hexagonal FeGe (P6/mmm, No. 191) by r²SCAN+rVV10 (remark: the magnetic order is undecided) -> maximum atomic magnetic moment μ_max 2.29 Bohr magnetons, μ0M 0.00 T, absolute value of the spin polarization at EF 0.00 %, magnetic energy difference ΔE = E_other − EFM (lowest-energy other order) -2 meV per magnetic atom [observed: ordered moment = 1.67 μB (hexagonal, for Fe, 4.2 K); FeGe (cubic B20, P213): saturation moment per atom = 0.5 μB]